Simulation summary

Task: estimate the DFT-PBE result for Sr2HfRuO6 (C2/m) (-1% biaxial strain in the (001) plane).
Answer: DOS near E$_F$ (about ±0.2 eV) 0.279 states/eV per atom, spin polarisation of the electronic states near the Fermi level -98.76 %, largest local magnetic moment (spin contribution) 1.399 μB, total energy per atom referenced to zero strain 2.273 meV/atom and average in-plane stress (σ$_{xx}$ + σ$_{yy}$)/2 (tensile > 0) -2.600 GPa

Task: estimate the SevenNet-0 (machine-learned potential) result for Mg$_2$Zn$_5$O$_7$ (#8) (remark: without LO-TO splitting).
Answer: highest Γ-point phonon frequency 550 1/cm

Q: What does DFT (LDA) give for manganese arsenide (#194)?
A: The magnetic moment per atom is 1.0 μB/atom.
As measured, it has a saturation moment per atom of 1.7 μB (NiAs type, 0 K).

Task: estimate the DFT (r2SCAN) result for a nanosheet of boron nitride.
Answer: average two-dimensional elastic modulus E$_{2D}$ 289.9 N/m

Task: estimate the SevenNet-0 (machine-learned potential) result for LiAgTaNbO$_6$ (#146).
Answer: V/N 12 A^3/atom

Task: estimate the PBE+D3(BJ) result for NbSn$_3$Se$_8$ (#187) ([11$\bar{2}$0] axis strained uniaxially by +2.4%).
Answer: V/N 24 A^3/atom

Q: What does DFT-PBEsol give for Ni$_2$MnHg (#225) (lattice parameters set to Ni$_2$MnIn values)?
A: The wavenumber of the lowest-lying optical phonon at the Brillouin zone centre (negative if imaginary) is 170.7 1/cm.

Q: What does PET-MAD-S 1.6 (machine-learned potential) give for Ba$_2$LaTaO$_6$ (#12) ((001) in-plane biaxial strain of -2%)?
A: The V/N is 16 A^3/atom.

Q: What does PET-MAD-S 1.6 (machine-learned potential) give for lutetium monotelluride (#194) (remark: doubtful: it relaxed to a cell whose proportions differ from the given one's by over 8%)?
A: The E$_{form}$ is -1.3 eV/atom.

Task: estimate the HSE06@PBE result for WMoS$_2$Te$_2$ (#156) ([1$\bar{1}$00] axis strained uniaxially by +1.6%).
Answer: theoretical min. direct gap 1.795 eV

Task: estimate the DFT-PBEsol result for SnGe$_3$ (#156) ((0001) in-plane biaxial strain of -0.8%).
Answer: DOS near E$_F$ (about ±0.2 eV) 0.090 states/eV per atom, total energy per atom referenced to zero strain 1.579 meV/atom and average in-plane stress (σ$_{xx}$ + σ$_{yy}$)/2 (tensile > 0) -1.146 GPa

Q: What does WC give for SnPb$_2$S$_3$ (#71) ((001) in-plane biaxial strain of +4.5%)?
A: The total energy per atom referenced to zero strain is 30.88 meV/atom and the average in-plane stress (σ$_{xx}$ + σ$_{yy}$)/2 (tensile > 0) is 4.230 GPa.

Q: What does DFT (LDA) give for CdI2-type magnesium bromide ((0001) in-plane biaxial strain of +1%, no out-of-plane cell relaxation)?
A: The total energy per atom referenced to zero strain is 1.333 meV/atom and the average in-plane stress (σ$_{xx}$ + σ$_{yy}$)/2 (tensile > 0) is 0.798 GPa.

Task: estimate the DFT-PBEsol result for SnGe$_3$O$_8$ (#71) ([010] axis strained uniaxially by -1.2%).
Answer: orientationally averaged effective hole mass (harmonic average) 1.311 m_0, total energy per atom referenced to zero strain 1.912 meV/atom and σ (uniaxial, tension positive) -4.599 GPa

Task: estimate the PBE0@PBE result for In$_2$SeS (#164).
Answer: theoretical E$_{gap}$ 1.9 eV

Q: What does DFT-PBEsol give for tetragonal barium titanate ((001) in-plane biaxial strain of -0.5%) (remark: without LO-TO splitting)?
A: The highest Γ-point phonon frequency is 532 1/cm.
When unstrained BaTiO3 (P4mm) is measured, the highest zone-centre phonon is 515 cm⁻¹ (single crystal, Raman).